First-principles data

Calculations on inverse Heusler CoFe$_2$Si (F$\bar{4}$3m, cubic) with B3LYP yield a volume per atom of 11.9 Å3/atom.
Calculations on gamma′-trinickel aluminide with HSEsol yield a volume per atom of 10.8 Å3/atom.
Calculations on InMnNi$_2$ (Fm$\bar{3}$m, cubic) with rVV10 yield a volume per atom of 14.1 Å3/atom. Experimentally, it has a volume of 13.96 Å³/atom (diffraction).
With DFT-LDA, we obtain for copper metaborate CuB₂O₄ a volume per atom of 8.6 Å3/atom. Measurements on CuB2O4 (I-42d) find a volume of 8.82 Å³/atom (diffraction).
Calculations on InNaTe$_2$ (I4/mcm, tetragonal) with r2SCAN+D3 yield a volume per atom of 30.7 Å3/atom. Experiment gives it a volume of 31.53 Å³/atom (diffraction).
With PET-OMATPES (a learned potential that was trained on r2SCAN), at its own relaxed structure and not DFT's, we obtain for c-boron phosphide a volume per atom of 11.6 Å3/atom. Measurements on it find a volume of 11.68 Å³/atom (diffraction).
With revTPSS, we obtain for rock-salt neodymium mononitride a volume per atom of 17.0 Å3/atom. As measured, it has a volume of 16.87 Å³/atom (diffraction).
Calculations on NdTe2 (P4/nmm) with DFT (PBE) yield a volume per atom of 31.1 Å3/atom. In experiments on it, the volume is 29.30 Å³/atom (diffraction).
With HSE06 hybrid DFT, we obtain for Li2SiO3 (Cmc21) a volume per atom of 9.8 Å3/atom. Experimentally, it has a volume of 9.84 Å³/atom (diffraction).
Calculations on fcc calcium (Fm$\bar{3}$m, cubic) with AM05 yield a volume per atom of 41.2 Å3/atom. Experiment gives it a volume of 43.93 Å³/atom (298 K, diffraction).
Calculations on InYBa$_2$Te$_5$ (Cmc2$_1$, orthorhombic) with vdW-DF-cx yield a volume per atom of 35.1 Å3/atom. In experiments on InYBa2Te5 (Cmc21), the volume is 35.49 Å³/atom (153 K, diffraction).
Calculations on CdGdCsSe$_3$ (Cmcm, orthorhombic) with vdW-DF3-opt2 yield a volume per atom of 31.2 Å3/atom. In experiments on it, the volume is 31.48 Å³/atom (153 K, diffraction).